Simulation summary

CuZn3Te4 in P-43m by TM => DOS within ~0.2 eV of EF 0.511 states/eV per atom
InGaAlP3 in P3m1, +1% (0001) biaxial strain by DD-RSH-CAM => theoretical direct gap Eg,dir 1.881 eV
WRuNi2 in P4/mmm by vdW-DF-cx => volume 12.5 Å³/atom
W3Ru in Immm by RPA@r2SCAN => enthalpy of formation 0.16 eV atom⁻¹
Zn5S2Se2Te in R3m, +1.5% (10-10) biaxial strain by DFT-LDA => volume 22.0 Å³/atom
SrWS4 in I41/a by MACE-MPA-0 (machine-learned potential) => G_VRH 15.34 GPa, E_VRH 40.75 GPa, elastic stiffness constant C11 61.93 GPa, elastic stiffness constant C12 30.41 GPa, elastic stiffness constant C13 30.91 GPa, elastic stiffness constant C33 49.69 GPa
rhombohedral LaCuO3, +2.4% axial strain in the [0001] direction by mBEEF => volume 11.7 Å³/atom; vs experimental value: unstrained LaCuO3 (R-3c): volume = 11.54 Å³/atom (diffraction)
double perovskite Sr2AlTaO6 in Fm-3m, +3% biaxial strain in the (110) plane by DFT (r2SCAN) => lowest Γ-point phonon frequency excluding acoustic modes (imaginary reported as negative) 29.39 cm^-1, mean clamped-ion dielectric constant 4.013, mean long-wavelength refractive index 2.003